| Formula | Space group | Case | Method | Result | expt. |
|---|---|---|---|---|---|
| ordered TlCl0.5I0.5 | Amm2, #38 | -1.5% uniaxial strain along [100] | MACE-MPA-0 (machine-learned potential) | volume 39.1 Å³ per atom | - |
| NbSi2 | Fm-3m | - | DFT (PBEsol) | density 4.620 g/cm³; mean distance to the nearest neighbour 2.591 Å; lattice constant a 5.985 Å; shortest distance from Nb to another atom 2.591 Å | NbSi2 (hexagonal, P6222): density 5.5 g/cm³ |
| 27R-silicon carbide | R3m, #160 | -1.6% uniaxial strain along [11-20] | Vashishta (force field) | volume 10.2 Å³ per atom | unstrained SiC (27-layer polytype, R3m): volume 10.34 Å³/atom (diffraction) |
| InGa2Al2Sb5 | Cm, #8 | +2.4% biaxial strain in the (010) plane | DFT (PBE) | energy relative to the unstrained cell 10.13 meV/atom; mean in-plane stress, positive in tension 2.128 GPa | - |
| W2Mo2S3Te5 | Pm | -1.5% uniaxial strain along [100] | optB88-vdW | volume 24.1 Å³ per atom | - |
| Ga2InP3 | P3m1 | -0.75% biaxial strain in the (0001) plane | HSE06@PBE | theoretical band gap 1.81 eV | - |
| Cd3HgS4 | P-43m | - | DFT (PBEsol) | density 5.563 g/cm³; mean distance to the nearest neighbour 2.523 Å; lattice constant a 5.837 Å; mean distance from the S site to its 4 nearest neighbours 2.527 Å | - |
| ordered Sn0.1875Si0.3125Ge0.5 | Cm, #8 | Cm order with 50% unlike pairs | PET-OMat-S (machine-learned potential) | lowest optical phonon at the zone centre (negative if imaginary) 44.81 cm⁻¹ | - |